Simulation summary

Within r2SCANh, hexagonal lanthanum(III) oxide in P-3m1 is found to have an elastic constant C33 of 136 GPa, an elastic constant C44 of 65.5 GPa and an elastic constant C66 of 44.3 GPa. Within PBE, Cs2 O12 Te1 W3 in P6_3 is found to have an elastic constant C33 of 36.8 GPa, an elastic constant C44 of 12.3 GPa and an elastic constant C66 of 39.0 GPa. α-magnesium bismuthide in P-3m1 was studied in BEEF-vdW, where its elastic constant C33 equals 64.2 GPa, its elastic constant C44 equals 11.5 GPa and its elastic constant C66 equals 15.8 GPa. fluorite calcium fluoride was studied in r2SCAN+D4, where its elastic constant C33 equals 174 GPa, its elastic constant C44 equals 36.0 GPa and its elastic constant C66 equals 36.0 GPa. Experimentally, it has a C44 of 33.8 GPa (fluorite, single crystal, 295.5 K, adiabatic) and a C66 of 33.8 GPa (fluorite, single crystal). Within RPBE, α-AgGaO2 in R-3m is found to have an elastic constant C33 of 342 GPa, an elastic constant C44 of 16.6 GPa and an elastic constant C66 of 62.6 GPa. Within MS2, yttrium nickel borocarbide in I4/mmm is found to have an elastic constant C33 of 299 GPa, an elastic constant C44 of 68.1 GPa and an elastic constant C66 of 145 GPa. As measured, YNi2B2C (I4/mmm) has a C33 of 256.1 GPa (77 K, ultrasonic phase method), a C44 of 64.3 GPa (77 K, ultrasonic phase method) and a C66 of 143 GPa (300 K, time of flight). Bi2 Ge3 O9 in P6_3/m was studied in PBE, where its elastic constant C33 equals 60.2 GPa, its elastic constant C44 equals 24.3 GPa and its elastic constant C66 equals 37.3 GPa. Within HSE06, α-niobium dioxide is found to have an elastic constant C33 of 409 GPa, an elastic constant C44 of 95.2 GPa and an elastic constant C66 of 61.6 GPa. When it is measured, the C33 is 388 GPa (low-temperature phase (distorted rutile), at low temperature), the C44 is 94 GPa (low-temperature phase (distorted rutile), single crystal, low temperature) and the C66 is 57 GPa (low-temperature phase (distorted rutile), single crystal, low temperature). CdI2-type cobalt dibromide was studied in rVV10, where its elastic constant C33 equals 30.7 GPa, its elastic constant C44 equals 7.3 GPa and its elastic constant C66 equals 19.6 GPa. LaRu4Sb12 in Im-3 was studied in HSEsol (remark: perhaps far from converged in the k-mesh), where its elastic constant C33 equals 236 GPa, its elastic constant C44 equals 48.0 GPa and its elastic constant C66 equals 48.0 GPa. Within r2SCAN+U, NaCrSi2O6 in C2/c is found to have an elastic constant C33 of 305 GPa, an elastic constant C44 of 75.1 GPa and an elastic constant C66 of 103 GPa. rhombohedral boron carbide was studied in r2SCAN+rVV10, where its elastic constant C33 equals 548 GPa, its elastic constant C44 equals 154 GPa and its elastic constant C66 equals 204 GPa. Within rev-vdW-DF2, cyanospinel mercuric potassium cyanide is found to have an elastic constant C33 of 21.9 GPa, an elastic constant C44 of 1.7 GPa and an elastic constant C66 of 1.7 GPa. cubic tricobalt tetraoxide was studied in MS2, where its elastic constant C33 equals 312 GPa, its elastic constant C44 equals 109 GPa and its elastic constant C66 equals 109 GPa. gadolinium iron borate in R32 was studied in optB86b-vdW, where its elastic constant C33 equals 194 GPa, its elastic constant C44 equals 41.0 GPa and its elastic constant C66 equals 58.6 GPa. wurtzite InN in P63mc was studied in MS2, where its elastic constant C33 equals 216 GPa, its elastic constant C44 equals 46.3 GPa and its elastic constant C66 equals 52.2 GPa. In experiments on InN (P63mc), the C33 is 265 GPa (film, grazing-incidence inelastic x-ray scattering), the C44 is 55 GPa (film, grazing-incidence inelastic x-ray scattering) and the C66 is 58 GPa (film, grazing-incidence inelastic x-ray scattering).